Computed values

Compound, Symmetry, Case, Functional, Remark, Net moment [μB/atom], experiment
Ni4MnCu3, I4/mmm, -, DFT (LDA), -, 0.56, -
Eu10RuHg3, P63/mmc, -, PBE+U, -, 5.36, -
Br2Co, -, 2D sheet, DFT-PBE, -, 1.00, -
AlLa3O9Ti2, P-3m1, -, DFT-PBEsol, -, 0.06, -
NbO8TiV2, Cmmm, -0.5% (001) biaxial strain, DFT-PBEsol, -, 0.25, -
CoFePt, P3m1, -, rSCAN, -, 1.70, -
Bi4CrMo, C2, +3% uniaxial deformation along [001], DFT-PBEsol, -, 0.00, -
CoIr2Ru3, C2/m, -, DFT (LDA), -, 0.00, -
calcite-type FeBO3, R-3c, spins alternating (0001) planes, DFT (LDA), -, 0.00, -
CoMnNi, I4mm, -, DFT (r2SCAN), -, 0.00, -
Ru3Si3VZr2, Amm2, "+2.4% biaxial strain in (001), no Poisson relaxation", DFT-PBE, -, 0.13, -
BrClCoH4O2, Cm, opposite spins on successive (001) layers, DFT-PBE, -, 0.00, -
CdMnO2, R-3m, -2.4% (0001) biaxial strain, DFT (r2SCAN), -, 1.25, -
CuGaO4Sc, R3m, -, BLYP, -, 0.12, -
K2ReCl3Br3, R3m, +4.5% shear strain between [0001] and [1-100], DFT-PBE, -, 0.33, -
Ag2MnO8V3, R3m, -, hybrid DFT (HSE06), not the ground state, 0.57, -
Mn5Sn2Ti, Amm2, +3% (100) biaxial strain, DFT-PBE, doubtful, 1.20, -
MoNiO6Sr2, I4/m, +1% uniaxial deformation along [100], r2SCAN+rVV10, -, 0.20, -
Cu3Mn2, C2/m, "+3% biaxial strain in (001), no Poisson relaxation", DFT (LDA), -, 1.35, -
double perovskite Ba2FeMoO6, Fm-3m, +1.5% uniaxial deformation along [111], SCAN, -, 0.40, "unstrained Ba2FeMoO6 (Fm-3m): saturation moment per atom = 0.37 μB (polycrystal, 8 K, SQUID magnetometry)"
InMn6Sb, P-6m2, in the ferromagnetic phase, DFT-PBE, -, 1.35, -
Fe2O6SrTi, R32, -, BLYP, not the ground state, 0.77, -
Fe3AlH, Pm-3m, spins ferromagnetic, PW91, -, 1.21, -
Ni3O8Zr2, C2/c, -, PBE+U, -, 0.31, -